First-principles data

## Bi₂Si₃O₉ (space group P6₃/m)
B3PW91 results
theoretical VBM–CBM gap: 5.4 eV

## L10 CoPt, (001) in-plane biaxial strain of -2.25%
HSE03 results
theoretical VBM–CBM gap: 0.0 eV
observed: unstrained CoPt (phase not stated): band gap 0 eV (metallic, no gap)

## Bi2RuAlO6 (space group R-3), +1% biaxial strain in the (0001) plane
MACE-MPA-0 (machine-learned potential) results
elastic strain energy: 2.123 meV per atom
mean in-plane stress (negative in compression): 2.779 GPa

## Pt₄GeTe₅ (space group R-3m), (11-20) in-plane biaxial strain of -1.2%
DFT-PBEsol results
DOS near E_F (about ±0.2 eV): 0.469 states/eV per atom
elastic strain energy: 3.273 meV per atom
mean in-plane stress (negative in compression): -2.031 GPa

## Ca₄Al₂Ge₂AsP (space group Pm)
DFT-PBEsol results
formation energy from the elements: -0.8 eV/atom

## Al₃P₂Sb (space group Immm)
DFT-HSE06 results
remark: doubtful: it includes the strain energy of another functional's geometry
formation energy from the elements: -0.2 eV/atom

## Pb6SiGeO2 (space group P4/mmm)
DFT-PBEsol results
lowest q = 0 optical phonon frequency ν_opt (minus sign if imaginary): -62.18 cm⁻¹

## Nb₈Ag (space group I4/mmm)
DFT-PBEsol results
C33: 260.9 GPa
C44: 48.01 GPa
Poisson's ratio (Hill): 0.387
polycrystalline longitudinal elastic wave velocity v_l: 5.148 km s⁻¹
speed of sound (shear waves, polycrystal): 2.213 km s⁻¹
Debye characteristic temperature from elastic data: 286.8 K

## ScZrFeGe2 (space group C2/m)
MACE-MPA-0 (machine-learned potential) results
K_0: 120 GPa

## Pt5Co2Sn (space group I4/mmm), on the lattice of Ni5Co2Sn
DFT-r2SCAN results
magnetic moment per atom: 0.5 μB per atom

## Ru₂Co₃Rh (space group Pmm2)
MACE-MPA-0 (machine-learned potential) results
lowest q = 0 optical phonon frequency ν_opt (minus sign if imaginary): 90.32 cm⁻¹

## TaMoNiAl (space group F-43m), under uniaxial strain of -0.75% in the [001] direction
DFT-r2SCAN results
DOS near E_F (about ±0.2 eV): 0.345 states/eV per atom
mean Fermi speed: 2.229 10⁵ m/s
elastic strain energy: 0.622 meV per atom
applied uniaxial stress (σ > 0 for tension): -1.702 GPa

## AlB2-type PuB2 (space group P6/mmm), +3% uniaxial strain along [0001], other dimensions held
PBEsol+SOC results
remark: not the ground state
DOS near E_F (about ±0.2 eV): 1.376 states/eV per atom
highest spin moment of any atom: 3.276 μ_B
max. abs. orbital moment on a single atom: 1.768 μ_B

## sodium chloride (space group R3m), (11-20) in-plane biaxial strain of -1.5%
PBEsol+D3 results
hole eff. mass (directional harmonic avg.): 2.109 mₑ

## Pb₃GeSe₄ (space group R-3m)
PET-OMAD-S (machine-learned potential) results
cell volume per atom: 27 Å3/atom

## MgFePdPt (space group Pmma), Pmma configuration, 75% heteroatomic pairs
TM results
remark: doubtful: it includes the strain energy of another functional's geometry
total-energy difference E − E(ordered Pmmm): -2.587 meV per atom

## C3H20N4Se10 (space group Fmm2), on the lattice of C3H20N4S10
rVV10 results
electron effective mass: 0.90 mₑ

## C₇H₈N₄S (space group P2₁), at 1 GPa
GLLB-SC results
hole eff. mass (directional harmonic avg.): 3.245 mₑ

## CaPd3Ge (space group Imma)
PET-OMat-S (machine-learned potential) results
isotropic shear modulus μ (Hill approximation): 23.14 GPa
E_VRH: 62.57 GPa
Poisson's ratio (Hill): 0.352
polycrystalline longitudinal elastic wave velocity v_l: 3.647 km s⁻¹
speed of sound (shear waves, polycrystal): 1.744 km s⁻¹
Debye characteristic temperature from elastic data: 219.4 K

## Sr₂AsCl (space group R-3m)
DFT-HSE06 results
theoretical VBM–CBM gap: 2.0 eV

## Cs3MoO3H3 (space group R3), +1% uniaxial strain along [1-100]
DFT-PBEsol results
elastic strain energy: 0.132 meV per atom
applied uniaxial stress (σ > 0 for tension): 0.289 GPa

## YIrSi₃ (space group I4mm)
DFT (LDA) results
theoretical VBM–CBM gap: 0.0 eV

## BaCuPS₄ (space group I-4)
DFT-r2SCAN results
length of lattice vector a: 6.804 Å
cell length c: 7.926 Å
crystallographic density D_x: 3.259 g cm⁻³
nearest-neighbor distance averaged over all atoms: 2.246 Å

## Hg₃ZnS₂Se₂ (space group Cmm2)
DFT-PBEsol results
remark: doubtful: two programs disagree under PBEsol
589 nm extinction coefficient: 0.985

## H₂Zn₂O₃ (space group P-3m1)
DFT (LDA) results
remark: doubtful: it includes the strain energy of another functional's geometry
formation energy from the elements: -1.4 eV/atom

## W₂MoNi (space group Fm-3m)
BEEF-vdW results
C11: 246.6 GPa
C12: 258.8 GPa
C44: 119.7 GPa

## Mg4Cd4S7Se (space group P3m1)
DFT-PBEsol results
electron effective mass: 0.18 mₑ

## Li₂MgI₄ (space group Cmmm)
DFT-PBEsol results
theoretical E_g (direct): 3.487 eV

## Hg₂Be₃Se₃Te₂ (space group Cm), under uniaxial strain of -1% in the [010] direction
DFT-PBEsol results
theoretical E_g (direct): 0.468 eV

## ordered Sn₀.₅Ge₀.₅Se (space group Pmn2₁), under uniaxial strain of -0.5% in the [100] direction
GW (G0W0 from PBEsol) results
theoretical VBM–CBM gap: 0.8 eV

## Co5Cu7 (space group Cmmm)
HSE12s results
remark: doubtful
cell volume per atom: 13 Å3/atom

## Ni2B (space group I4/mcm)
DFT-r2SCAN results
length of lattice vector a: 4.929 Å
cell length c: 4.214 Å
crystallographic density D_x: 8.318 g cm⁻³
nearest-neighbor distance averaged over all atoms: 2.111 Å
shortest bond length from B to its first coordination sphere: 2.107 Å
longest B–X distance (X = first-shell neighbor): 2.113 Å
observed: a = 4.977, c = 4.235 Å (powder XRD), density 7.9 g/cm³ (298 K)